First-principles data

AgBa2CuSb2 (P-6m2, No. 187), (1,1) superlattice; DFT-PBEsol; elastic Debye temperature 226.1 K
tetragonal calcium disilicide; DFT-PBEsol; bulk modulus 66 GPa
AlMgPt (P6_3/mmc, No. 194); DFT-PBEsol; formation energy -0.78 eV per atom
RhTi4Zn (P4/nmm, No. 129), (2,2) superlattice; DFT-PBEsol; calculated band gap 0.00 eV
AsPTa2 (Cm, No. 8); AM05; calculated band gap 0.00 eV
Mo2NiPt (P2/m, No. 10), (2,2) superlattice; SevenNet-0 (machine-learned potential); bulk modulus 239 GPa
CaCe3Se4 (Cmmm, No. 65); DFT-PBEsol; magnetic moment 0.37 μB per atom
InSb2Te4, two-dimensional crystal; DFT (LDA) (remark: doubtful); density of states within about 0.2 eV of the Fermi level 0.532 states/eV per atom
Ca2Pd2Ga (Fdd2); r²SCAN+D3(BJ); density of states within about 0.4 eV of the Fermi level 0.433 states/eV per atom
orthorhombic SnTi3; PET-MAD-S 1.6 (machine-learned potential); volume 18.0 Å³ per atom
CsSbS2 (R3m); DFT-HSE06; formation energy -0.64 eV per atom
CoMnN2 (P-4m2, No. 115), (4,4) superlattice; DFT-PBEsol; volume 9.3 Å³ per atom
D022 niobium trialuminide; DFT-HSE06; volume 15.7 Å³ per atom
K2Rh2S3Se (Cm, No. 8); DFT-PBEsol; hole mass (harmonic mean over directions) 1.269 m_e
FPSrZn (P4/nmm, No. 129); HSE06+BSE; median energy of the optical transitions 4.860 eV
Br3Cl3HfTi (P31m, No. 157), (3,3) superlattice; rev-vdW-DF2 (remark: doubtful); volume 27.2 Å³ per atom
AlCr5GaMo (P-4m2, No. 115), (2,2) superlattice; DFT-PBEsol; volume 12.3 Å³ per atom
GeSnY2 (Amm2, No. 38), (3,3) superlattice; DFT-r2SCAN; density of states within about 0.4 eV of the Fermi level 0.493 states/eV per atom
wurtzite cadmium selenide (P6_3mc, No. 186); Stillinger-Weber (force field); shear modulus (Hill average) 31.29 GPa; Young's modulus (Hill average) 78.57 GPa; elastic constant C11 97.10 GPa; elastic constant C12 33.84 GPa; elastic constant C13 29.65 GPa; elastic constant C33 101.3 GPa; vs measured: shear modulus 15.3 GPa, Young's modulus 42.17 GPa (polycrystal, 295 K, from pulse-echo speeds of sound), C11 74 GPa (hexagonal, class 6mm), C12 45.2 GPa (single crystal, 298 K), C13 39.3 GPa (single crystal, 298 K), C33 83.6 GPa (hexagonal, single crystal, constant electric field)
Ga2Mg2S5, two-dimensional crystal, two monolayers stacked with a 180° twist, sulfur above sulfur; MS0; electron affinity 3.75 eV
Ni4RhTi (F-43m, No. 216); r²SCAN+rVV10; density of states within about 0.4 eV of the Fermi level 1.244 states/eV per atom
Ca6SnGeO2 (P4/mmm), 1 + 1 superlattice; DFT-HSE06; density 3.530 g/cm³; mean distance to the nearest neighbour 2.585 Å; lattice constant a 6.759 Å; lattice constant c 4.775 Å; mean distance from Sn to its 12 nearest neighbours 3.394 Å; mean distance from Ge to its 12 nearest neighbours 3.363 Å
PtSi2Y (Cmcm, No. 63); DFT-PBEsol; volume 17.8 Å³ per atom
Ir5Ta (C2/m, No. 12); WC; density of states within about 0.4 eV of the Fermi level 0.844 states/eV per atom